DFT results

formula & space group & case & theory & remark & result & experimental value \\
\hline
Ta₃HfSe₅O₃ & Pmm2 & - & MACE-MPA-0 (machine-learned potential) & - & largest normal-mode wavenumber at the simulation cell's Brillouin-zone center 673.8 cm⁻¹ & - \\
NaCl-type LiI(001) surface & - & 8.9 Å slab & LDA & - & ionisation energy 6.19 eV & LiI (Fm-3m): ionisation energy 7.3 eV (photoemission threshold) \\
NbNO & C2/m & - & GGA-PBEsol & - & mass per unit volume 5.090 g/cm^3; mean nearest-neighbour distance 1.928 Å; length of lattice vector a 13.02 Å; b lattice parameter 3.848 Å; unit-cell edge length c 6.725 Å; conventional unit cell angle β 107.8 degrees & - \\
InGaPSb & P3m1 & (11-20) surface, 8.4 Å film & GGA-PBEsol & - & ionisation energy 5.00 eV & - \\
cubic perovskite SnBaO₃ & - & Rb_Ba, sublattice concentration 1/7 & GGA-PBEsol & - & ΔE_sub 4.66 eV & - \\
BiAgS & Pnma & Te_S, sublattice concentration 1/8 & LDA & doubtful: it includes the strain energy of another functional's geometry & ΔE_sub 0.54 eV & - \\
BiLaS₃(11-20) surface & P3m1 & 9.2 Å slab & MACE-MPA-0 (machine-learned potential) & - & E_surf 0.25 J m-2 & - \\
Sb₂BiBrI₂(100) surface & P2₁ & 8.7 Å slab & GGA-PBE & - & conduction band minimum below the vacuum level 4.18 eV & - \\
pyrite-type ZnSe₂(110) surface & - & 6.7 Å slab & GGA-PBE & - & ionisation energy 5.08 eV & - \\
Cu3Au-type Au₃Pd & - & - & vdW-DF2 & - & theoretical electronic band gap 0.00 eV & - \\
Sn₂TiS₃Se₃ & - & atomically thin sheet & GGA-PBE & doubtful: the cell and its end members may not have kept one structure & alloy formation energy referenced to the corresponding TiSSe and SnSSe sheets 55.20 meV atom⁻¹ & - \\
Fe₂LaP₂(101) surface & I4/mmm & 7.1 Å slab & GGA-PBE & doubtful & density of states within about 0.2 eV of the Fermi energy 1.094 states/eV per atom & - \\
Tl2TiF6 & P-3m1 & - & GW (G0W0@PBEsol) & - & theoretical electronic band gap 7.28 eV & - \\
Ge₃Si₃N₈ & Pm & Al_Ge (site 2 of 3), sublattice concentration 1/6 & GGA-PBE & - & length of lattice vector a 7.877 Å; b lattice parameter 3.010 Å; unit-cell edge length c 7.907 Å; doped-site bond distance d_avg, averaged over the 4 nearest neighbours 1.846 Å; relative change in volume per atom 0.216 % & - \\
Ta₂SrBa₃O₉ & P-3m1 & - & HSE06@PBE & - & theoretical electronic band gap 5.21 eV & - \\
B₃NP₂(100) surface & Imm2 & 6.0 Å slab & GGA-PBEsol & - & ionisation energy 5.58 eV & - \\
SrScSi4 & I-4m2 & (100) surface, 6.3 Å film & r²SCAN & - & E_surf 0.78 J m-2 & - \\
Li3AlGa2S6 & C2 & - & r2SCAN+D3(BJ)-ATM & - & cell volume per atom 19.4 Å^3/atom & - \\
CuAl2-type FeGe₂(101) surface & - & 3.7 Å slab & MACE-MPA-0 (machine-learned potential) & not the ground state & E_surf 0.96 J m-2 & - \\
AlRu₂Ti & P4/mmm & - & PET-OMAD-S (machine-learned potential) & - & formation enthalpy -0.74 eV/atom & - \\
wurtzite ZnSe & P63mc & (10-10) surface, 10.3 Å film & GGA-PBEsol & - & mean nearest-neighbour distance 2.390 Å; vertical distance between the film's topmost and bottommost nuclei 8.463 Å; separation of the closest pair of atoms 2.324 Å & - \\
CdMgCl₄ & C2/m & - & PBE+D3(BJ) & - & length of lattice vector a 11.87 Å; b lattice parameter 3.725 Å; unit-cell edge length c 6.506 Å; mass per unit volume 3.271 g/cm^3; mean nearest-neighbour distance 2.539 Å; conventional unit cell angle β 100.6 degrees & - \\
wurtzite AlP(11-20) surface & P6₃mc & 13.5 Å slab & GGA-PBEsol & - & conduction band minimum below the vacuum level 4.08 eV & - \\
Be₄SeS₃ & P-43m & - & LAK & - & cell volume per atom 15.3 Å^3/atom & - \\
NaLiCl2 & P4/mmm & (110) surface, 5.4 Å film & r²SCAN & - & ionisation energy 7.28 eV & - \\
VNi2 & - & (001) film, about 8 Å thick & r²SCAN & - & density of states within about 0.2 eV of the Fermi energy 1.362 states/eV per atom & - \\
SnZn₂SiO₆ & R3 & - & LDA & - & theoretical electronic band gap 2.40 eV & - \\
CuBiSeO & P4/nmm & - & LDA & - & length of lattice vector a 3.853 Å; unit-cell edge length c 8.812 Å; mass per unit volume 9.328 g/cm^3; mean nearest-neighbour distance 2.378 Å; separation of the closest pair of atoms 2.298 Å & a = 3.927, c = 8.926 Å (powder XRD), density 8.9 g/cm³ (298 K, theoretical density from cell) \\
ZnLi₃ & Fm-3m & As_Zn, sublattice concentration 1/8 & optB88-vdW & - & ΔE_sub -2.29 eV & - \\
Mo₂FeAgO₈ & P2 & - & GGA-PBE & not the ground state & largest local spin magnetic moment μ_spin 3.589 Bohr magnetons & - \\
AlGaSb₂(11-20) surface & R3m & 8.8 Å slab & LDA & - & ionisation energy 4.91 eV & - \\
MgSrF₄ & Cmc2₁ & - & GGA-PBE & - & theoretical lowest direct bandgap 6.759 eV & - \\